Computed values

Compound, Symmetry, Functional, Remark, Result, experimental value
orthorhombic Ge2BiSb3S8, "C222, #21", PET-MAD-S 1.6 (machine-learned potential), without LO-TO splitting, highest phonon wavenumber at q = 0 (without LO–TO splitting) 273 cm⁻¹, -
cubic antiperovskite Ca3GeO, "Pm-3m, #221", DFT-PBEsol, -, density ρ 3.392 g/cc; average nearest-neighbor distance ⟨dNN⟩ 2.532 Å; a-axis lattice constant 4.676 Å; mean distance between the germanium site and the 12 closest atoms 3.306 Å, a = 4.728 Å (diffraction)